Computed values

| compound | symmetry | system | theory | result | measured |
|---|---|---|---|---|---|
| ordered RuCl₁.₅Br₁.₅ | #38 | - | vdW-DF-C09 | formation energy -0.95 eV atom⁻¹ | - |
| SrCoTl₄ | #63 | - | DFT-PBE | volume 26.5 Å³/atom | - |
| theta-Al₂O₃ | #12 | - | HSE06@PBE | theoretical direct band gap 6.621 eV | Al2O3 (sapphire, R-3c): band gap = 9.0 eV |
| Mg₆ZnO₇ | #166 | +0.5% biaxial strain in the (11-20) plane | DFT-PBE | c 51.89 angstrom; crystal density 3.935 g/cm3; average distance from each atom to its closest neighbor 2.128 angstrom; shortest O–neighbor distance in the first coordination shell 2.114 angstrom; maximum distance from O to its first-shell neighbors 2.175 angstrom; (11-20) out-of-plane strain -0.230 % | - |
| PtPdNi₂Si₄ | #6 | +2.4% biaxial strain in the (100) plane | DFT-PBE | density of states N(E) averaged over approximately EF ± 0.4 eV 0.306 states/eV per atom | - |
| WSiC₂ | #8 | -2.4% biaxial strain in the (001) plane | DFT-PBEsol | density of states N(E) averaged over approximately EF ± 0.4 eV 0.328 states/eV per atom; E_strain 21.78 meV/atom; mean in-plane stress (negative in compression) -12.21 GPa | - |
| NbTiO₄ | #65 | - | DFT-PBEsol | crystal density 5.144 g/cm3; average distance from each atom to its closest neighbor 1.982 angstrom; length of lattice vector a 6.620 angstrom; lattice parameter b 6.754 angstrom; c 2.956 angstrom; average of the 6 shortest interatomic distances from the Nb site 2.021 angstrom | - |
| A15 Mo₃Os | #223 | +1.2% biaxial strain in the (001) plane | DFT-PBEsol | volume 15.3 Å³/atom | unstrained Mo3Os (Pm-3n): volume = 15.33 Å³/atom (diffraction) |